Li2Ga2SSe3 (space group P3m1, no. 156) by LDA -> near-Fermi-level density of states (DOS, window half-width ≈ 0.2 eV) 0.133 states/eV per atom
YScO3 (yttrium orthoscandate) (space group P63/mmc, no. 194) by LDA -> relative total energy (R-3 phase taken as zero) -18.87 meV atom⁻¹
GeSc2Se2Te2 (space group I-4m2, no. 119), (001)-plane biaxial strain: -1% by PBE -> electron effective mass 0.46 mₑ
PtS (platinous sulfide) (space group P42/mmc, no. 131), (100)-plane biaxial strain: +1.5% by PET-OMAD-S (machine-learned potential) -> mean atomic volume 18.6 A^3/atom; vs measured: unstrained PtS (P42/mmc): volume = 18.36 Å³/atom (diffraction)